DFT results

* CdZnGe2As4 [I-4], start: r²SCAN: G0W0 from r2SCAN minimum direct band gap E_g (G0W0 on r2SCAN) 0.62 eV, direct QP gap minus fundamental QP gap (G_0W_0 from r2SCAN) 0.00 eV
* RhSbS [P213]: r2SCAN+rVV10 computed band gap E_g 1.11 eV
* AgHgAuS2 [P-1]: r2SCAN+rVV10 formation energy -0.16 eV atom⁻¹
* Cs2NaLuCl6 double perovskite: r2SCAN formation energy -2.46 eV atom⁻¹ [experimental value: formation enthalpy = -2390 kJ/mol (ideal cryolite (elpasolite), cubic, single crystal, 298 K, solution calorimetry with thermochemical cycle)]